Calculated properties

vdW-DF3-opt2 run on orthorhombic copper zinc silicon sulfide finished: mean atomic volume = 18.0 Å^3/atom [lab value: volume = 18.26 Å³/atom (296 K, diffraction)]